Experiment gives Bi2O3 (P-421c) a volume of 16.91 Å³/atom (diffraction).
Q: What does r²SCAN give for Bi2O3 (P-421c)?
A: The volume is 17 Å³/atom.